Simulation summary

According to HSE06, a (001)-oriented slab of Ti2MoGe2Si4 (approximately 13 Å thick, indexed in the unit cell of the ordered structure) has a theoretical bandgap of 0.00 eV. According to HSE06, MgZn5Se4Te2 (10-10) (P31m, No. 157) (12.4 Å thick) has a CBM depth below vacuum of 3.37 eV. At the SCAN0 level, P substituting for O in Li2O (Pnma) (1 in 16) shows a theoretical widest band gap in the vicinity of the Fermi level of 4.035 eV, a theoretical HOMO-LUMO gap of 2.862 eV, a total spin moment m_s of the cell of 1 μB and a max. atomic spin moment m_s of 0.348 μB. Experimentally, undoped Li2O (Fm-3m) has a band gap of 8.0 eV. According to r2SCAN, a W atom occupying a Ta lattice site (WTa) (next to 6 Mo and 2 Ta) in Ta2Mo (P-3m1, No. 164) (site fraction 1/24) has a lattice constant a of 4.613 Å, a c-axis lattice parameter of 5.547 Å, an average distance from the dopant site to its 8 nearest neighbors of 2.785 Å and a relative variation of the volume per atom of -0.396 %. According to LDA, CsLi2Sb (100) (Pmmn, No. 59) (4.8 Å thick) has a CBM depth below vacuum of 1.30 eV. According to HISS, Ga3Al2Sb5 (C2) has a theoretical minimum direct band gap of 1.784 eV. When Al0.4Ga0.6Sb (alloy, F-43m) is measured, the band gap is 1.16 eV (300 K, cast ingot, p-type 8.6e17 to 2.8e18 cm-3, optical). At the HSE06 level, a Cl atom occupying a P lattice site (ClP) (7-fold site) in Sc2Ru12P7 (P-6, No. 174) (site fraction 1/14) shows an electronic density of states near the Fermi level (within about 0.4 eV) of 0.231 states/eV per atom. At the r2SCAN level, LiZrSe2 (P-3m1) shows an electronic density of states near the Fermi level (within about 0.2 eV) of 0.406 states/eV per atom and a mean carrier speed at the Fermi energy of 5.165 10⁵ m/s. According to r2SCAN, MnFe2Ni2 (P4/mmm, No. 123) has a lattice constant a of 2.607 Å and a c-axis lattice parameter of 17.38 Å. At the SCAN+rVV10 level, MgCdZnSe3 (Imm2, No. 44) (remark: doubtful: it includes the strain energy of another functional's geometry) shows a formation energy from the elements of -0.94 eV atom⁻¹. According to MS2, rocksalt SrS (110) (10.6 Å thick) has an ionization potential (IP) of 4.13 eV. According to r2SCAN, the (110) surface of RbKAu2 (Amm2) (10.0 Å film) has a ⟨d_NN⟩ of 3.139 Å, a distance between the top and bottom atomic planes of the slab of 8.663 Å and a min. internuclear distance of 2.892 Å.